First-principles data

Task: estimate the mBEEF result for orthorhombic barium magnesium oxide (BaMg3O4) (space group Cmmm, No. 65).
Answer: average volume per atom 12.3 Å³/atom

Task: estimate the r²SCAN result for In2GaSbAs4 (space group I-42m).
Answer: average volume per atom 28.3 Å³/atom

Q: What does MACE-MPA-0 (machine-learned potential) give for rhombohedral intermetallic PtNi3Cu3Al (space group R3m, No. 160)?
A: The average volume per atom is 12.3 Å³/atom.

Task: estimate the GGA-PBEsol result for CoRhAs2 (space group Pmn21).
Answer: average volume per atom 14.2 Å³/atom

Q: What does GGA-PBEsol give for monoclinic intermetallic Mg3Y2Lu2Co2 (space group P2/m, No. 10)?
A: The average volume per atom is 22.4 Å³/atom.

Q: What does GGA-PBEsol give for tetragonal intermetallic YZnSn2 (space group P4/nmm, No. 129) (+1.2% uniaxial strain along [100])?
A: The average volume per atom is 22.5 Å³/atom.

Task: estimate the r2SCAN+rVV10 result for Cu6MgGe (space group P4/mmm).
Answer: average volume per atom 12.5 Å³/atom

Q: What does vdW-DF3-opt2 give for cubic V12GeAs3 (space group Fm-3, No. 202)?
A: The average volume per atom is 13.0 Å³/atom.

Task: estimate the GGA-PBEsol result for orthorhombic Ba3NiRu2Ir3As6 (space group F222, No. 22).
Answer: average volume per atom 20.6 Å³/atom

Q: What does HSE give for CdGa2S2Se2 (space group P1)?
A: The average volume per atom is 24.8 Å³/atom.

Q: What does PET-OMat-S (machine-learned potential) give for Fe2Sn (space group P-3m1)?
A: The average volume per atom is 14.4 Å³/atom.
As measured, Fe2Sn (P63/mmc) has a volume of 13.45 Å³/atom (diffraction).

Task: estimate the MACE-MPA-0 (machine-learned potential) result for rhombohedral InAl4As4Sb (space group R3m, No. 160) (+0.5% biaxial strain in the (0001) plane).
Answer: average volume per atom 25.8 Å³/atom

Q: What does CHGNet 0.3.0 (machine-learned potential) give for monoclinic Li2CuSbS4 (space group Pc, No. 7) (+1% biaxial strain in the (001) plane)?
A: The average volume per atom is 21.5 Å³/atom.

Task: estimate the r2SCAN+D3(BJ) result for orthorhombic TiMo3Se6Te2 (space group Imm2, No. 44) (at 4 GPa).
Answer: average volume per atom 20.4 Å³/atom

Task: estimate the GGA-PBEsol result for Tb3ZrP4 (space group Cmmm).
Answer: average volume per atom 20.5 Å³/atom

Task: estimate the GGA-PBEsol result for orthorhombic intermetallic AlAg3Cu4 (space group Pmm2, No. 25).
Answer: average volume per atom 13.8 Å³/atom

Q: What does PET-OMat-S (machine-learned potential) give for C11b Cr2Al?
A: The average volume per atom is 12.8 Å³/atom.

Q: What does r²SCAN give for LiNbO3-type MgTiO3 (space group R3c) (+1.5% uniaxial strain along [1-100])?
A: The average volume per atom is 10.3 Å³/atom.
Experiment gives unstrained MgTiO3 (R-3) a volume of 10.25 Å³/atom (diffraction).

Q: What does PET-OMat-S (machine-learned potential) give for monoclinic intermetallic La3Co2Zn2 (space group C2/m, No. 12)?
A: The average volume per atom is 23.4 Å³/atom.

Q: What does GGA-PBEsol give for Y2Rh5P2 (space group P4/mmm)?
A: The average volume per atom is 15.7 Å³/atom.

Task: estimate the MACE-MPA-0 (machine-learned potential) result for hexagonal niobium iron antimonide (Nb6FeSb2) (space group P-62m, No. 189).
Answer: average volume per atom 18.3 Å³/atom

Task: estimate the PET-OMat-S (machine-learned potential) result for Ta4Al2CN (space group P-3m1).
Answer: average volume per atom 14.3 Å³/atom

Task: estimate the r²SCAN result for hexagonal intermetallic LaTiZr6 (space group P-6m2, No. 187).
Answer: average volume per atom 23.9 Å³/atom

Q: What does r²SCAN give for orthorhombic cesium copper hafnium telluride (Cs2Cu2HfTe4) (space group C222, No. 21)?
A: The average volume per atom is 34.3 Å³/atom.